Simulation summary

KMn2Be2As3 (space group P4mm, tetragonal) by DFT-r2SCAN => calculated band-gap energy 0.4 eV
Li3V2O5 (space group P-1, triclinic) by r2SCAN+U => calculated band-gap energy 0.9 eV
TlTaSe3 (space group Pnma, orthorhombic) by DFT-HSE06 => calculated band-gap energy 0.8 eV
NaBaP (space group P-62m, hexagonal) by r2SCAN+rVV10 => calculated band-gap energy 1.2 eV
Mg2ZnN2 (space group R-3m) by DFT-HSE06 => calculated band-gap energy 2.5 eV
Na6ZnSn2 (space group C2/m) by DFT-HSE06 => calculated band-gap energy 0.2 eV
dibromogermane (GeH2Br2) (space group C2/c, monoclinic) by rev-vdW-DF2 => calculated band-gap energy 3.3 eV
β-magnesium dihydride (space group Pa-3, cubic) by DFT-HSE06 => calculated band-gap energy 3.6 eV
potassium metaaluminate (KAlO2) (space group P2_12_12_1, orthorhombic) by DFT-HSE06 => calculated band-gap energy 5.9 eV
LuInS3 (space group P6_3mc, hexagonal) by DFT-HSE06 => calculated band-gap energy 2.1 eV
lithium orthoplumbate (Li4PbO4) (space group P-43m, cubic) by an optimally tuned hybrid with spin-orbit coupling => calculated band-gap energy 4.0 eV
CsNaSnSe3 (space group Cmcm) by r2SCAN+rVV10 => calculated band-gap energy 0.9 eV
Cs2Ta3I5Cl4 (space group C2/m) by DFT-HSE06 => calculated band-gap energy 1.9 eV
Na5TlO4 (space group Pnc2) by DFT-r2SCAN => calculated band-gap energy 1.4 eV
huntite-type LuAl3(BO3)4 by DFT-r2SCAN => calculated band-gap energy 6.4 eV
CuHf2N3 (space group R-3m, rhombohedral) by DFT-HSE06 => calculated band-gap energy 2.4 eV
YHgBr3 (space group P-3) by DFT-HSE06 => calculated band-gap energy 1.7 eV
wurtzite MgTe (space group P63mc) by an optimally tuned hybrid with spin-orbit coupling => calculated band-gap energy 3.9 eV; vs measured: band gap = 3.49 eV (β, wurtzite, direct)
LaSbOTe2 (space group R-3m, rhombohedral) by r2SCAN+rVV10 => calculated band-gap energy 0.9 eV
caesium hexafluorozirconate (Cs2ZrF6) (space group P-3m1, trigonal) by r2SCANh => calculated band-gap energy 8.9 eV
LiAlH4 (space group I41/a) by DFT-PBE => calculated band-gap energy 4.0 eV
Zn2NBr (space group Pna21) by DFT-HSE06 => calculated band-gap energy 3.4 eV; vs measured: band gap = 3.28 eV
cesium lead tribromide (CsPbBr3) (space group Pmmn, orthorhombic) by an optimally tuned hybrid with spin-orbit coupling => calculated band-gap energy 4.8 eV
TlBaBiSnTe5 (space group Cmc2_1, orthorhombic) by DFT-HSE06 => calculated band-gap energy 0.2 eV
Cu2SiTe3 (space group Cc) by HSE06 with spin-orbit coupling => calculated band-gap energy 0.7 eV
SrTeO3 (space group P21/c) by DFT-r2SCAN => calculated band-gap energy 4.1 eV
KFeI4 (space group I4_1/a, tetragonal) by r2SCAN+U => calculated band-gap energy 1.4 eV
BaBiBS4 (space group C2/m) by DD-r2SCANH with spin-orbit coupling => calculated band-gap energy 2.9 eV; vs measured: band gap = 2.34 eV (experimental value quoted from Geng et al.)
KCaBi (space group Pnma) by DFT-HSE06 => calculated band-gap energy 1.4 eV
Cs2MgI4 (space group I4/mmm, tetragonal) by HSEsol => calculated band-gap energy 3.6 eV
Cs2PbTa2O7 (space group Imm2, orthorhombic) by DD-r2SCANH with spin-orbit coupling => calculated band-gap energy 5.0 eV
RuGe4P4 (space group P1) by DFT-HSE06 => calculated band-gap energy 1.9 eV